crystal; symmetry; case; functional; remark; theoretical band gap [eV]; measured
Ag1 Cs6 Cu1 O2; P-6m2; ε_biax = -0.5% in the (0001) plane; DFT-HSE06; doubtful: the k-points may have missed a band edge, or a crossing of bands; 2.31; -
hcp Pd; -; ε_biax = -1% in the (10-10) plane; DFT-PBEsol; -; 0.00; unstrained Pd (Fm-3m): band gap = 0 eV (a metal, no gap)
S8 Ta1 Ti2 V1; Cmm2; -; DFT-HSE06; -; 0.00; -
O8 Ti3 Zr1; Cmmm; strained +1.5% in shear between [100] and [010]; GFN1-xTB (tight binding); -; 1.60; -
Ga2 Se1 Te1; P-6m2; +1% [11-20] uniaxial strain; DFT-HSE06; -; 0.81; GaTe0.5Se0.5 (alloy, monoclinic, C2/m): band gap = 1.8 eV (nanostructure, photoluminescence)
K3MoF6; Fm-3m; at 15 GPa; HSE06@PBE; -; 3.37; -
B3 AlP; -; -; DFT-HSE06; -; 2.28; band gap = 2.45 eV (300 K, indirect)
Ge2 Ni1 Pd1; Pmn21; +4.5% [001] uniaxial strain; DFT-PBE; -; 0.00; -
Sc2 Se2 Te1; -; freestanding sheet, both in-plane lattice constants changed by +3.6%; DFT-PBEsol; -; 1.27; -
Al1 Ga1 O6 Sc2; R3; -; DFT-r2SCAN; -; 4.89; -
Al2 Ca1 Hf1 O6; R32; -; DFT-HSE06; -; 5.50; -
Cd2HgS2Se; P3m1; +1.6% biaxial strain in the (0001) plane; DFT-PBE; -; 0.17; -
YLuCl6; C2; +1% uniaxial strain along [100]; PBE0; -; 6.82; -
NbCoNiSi2; I-4m2; on the lattice of HfCoNiSi2; DFT-PBEsol; -; 0.00; -
tetragonal BaNi2As2; I4/mmm; +3% uniaxial strain along [001]; DFT-PBE; -; 0.00; unstrained BaNi2As2 (I4/mmm): band gap = 0 eV (metallic, no gap)
Ag3 Au1 Bi3 Sb1; Pmm2; -; DFT-PBEsol; -; 0.00; -
Cl2 Mg1; Pnnm; -; DFT-HSE06; -; 6.41; Cl2 Mg1 (R-3m): band gap = 9.2 eV
β-GaSe; P63/mmc; ε_biax = -0.8% in the (0001) plane; vdW-DF-cx; -; 0.98; unstrained GaSe (hexagonal, P63/mmc): band gap = 2.04 eV
Ba1 I1 P1 Pb1; Pmm2; at a pressure of 0.5 GPa; DFT-HSE06; -; 0.47; -
CoIr2PdSi4; Pm; at 12 GPa; DFT-PBEsol; -; 0.00; -
Mg1 Mn1; Pm-3m; -; WC; not the ground state; 0.00; -
MgZnO2; P3m1; +2% biaxial strain in the (10-10) plane; GW (G0W0 from PBE); -; 3.22; Mg0.5Zn0.5O (alloy): band gap = 4.5 eV (film)
ilmenite-type NaNbO3; R-3; -; DFT (LDA); -; 4.09; NaNbO3 (perovskite, Pbcm): band gap = 3.3 eV
Cd3 Hg3 Mg2 O8; Pm; -; DFT-HSE06; -; 0.92; -